Crystal, Symmetry, experimental value, Method, Remark, Result
Sc2NiAl3, "P63/mmc, hexagonal", -, r²SCAN, -, density 3.82 g/cc; energy above the lowest-energy combination of other phases 11 meV/atom; cohesive energy per atom 4.52 eV/atom; D(EF) 0.67 per eV per atom
CsCuF4, P4/mbm, -, r²SCAN, -, total magnetic moment per atom 0.0 Bohr magnetons per atom
SmRu5, "P6/mmm, hexagonal", -, GGA-PBE, -, compression modulus 187 GPa
MgFe2F6, "Cmmm, orthorhombic", -, r2SCAN+U, -, density 3.90 g/cc; energy above the lowest-energy combination of other phases 12 meV/atom
Cs3TlTeS, "P21/m, monoclinic", -, optB86b-vdW, -, density 5.18 g/cc; energy above the lowest-energy combination of other phases 29 meV/atom
AgPdCrF6, "Cm, monoclinic", -, r2SCAN+U, -, total magnetic moment per atom 0.0 Bohr magnetons per atom
Rb8Mn4F19, Pm-3m, -, r2SCAN+U, -, ΔEf -3.0 eV/atom
defect chalcopyrite zinc gallium selenide, "I-4, tetragonal", "band gap = 2.2 eV (defect chalcopyrite, 298 K, approximate)", DD-RSH-CAM with spin-orbit coupling, -, computed band gap 2.8 eV
La3Al, "Cmcm, orthorhombic", -, GGA-PBE, -, ΔEf -0.2 eV/atom
AgTiF5, "Imma, orthorhombic", -, "r2SCAN, harmonic", -, "min. optical phonon freq. at Γ (DFT-r2SCAN, neg. if imag.) -76 cm⁻¹; frequency of the top phonon branch at Γ at the r2SCAN level, ignoring LO-TO splitting 681 cm⁻¹; r2SCAN minimum phonon frequency ω_min over cell-doubling modes (< 0 if imaginary) -69 cm⁻¹; wavenumber of the largest imaginary mode at the r²SCAN level (written as negative, 0 if absent) -76 cm⁻¹; max. phonon freq. (r2SCAN) 750 cm⁻¹"
MnGeN2, P-4m2, -, GGA-PBEsol, -, average volume per atom 11 Å³/atom
cobalt(III) fluoride, "I4/m, tetragonal", CoF3 (R-3c): volume = 12.09 Å³/atom (diffraction), r2SCAN+U, -, average volume per atom 13 Å³/atom
NaLaNiRhO6, Cm, -, r²SCAN, the magnetic order is undecided, total magnetic moment per atom 0.0 Bohr magnetons per atom
CsBaAu3, "Pm-3m, cubic", -, HSE, -, computed band gap 2.1 eV
KCr9V6O20, "P-1, triclinic", -, r2SCAN+U, -, average volume per atom 11 Å³/atom
RuRh2PtAl4, "I4/mmm, tetragonal", -, r²SCAN, -, average volume per atom 13 Å³/atom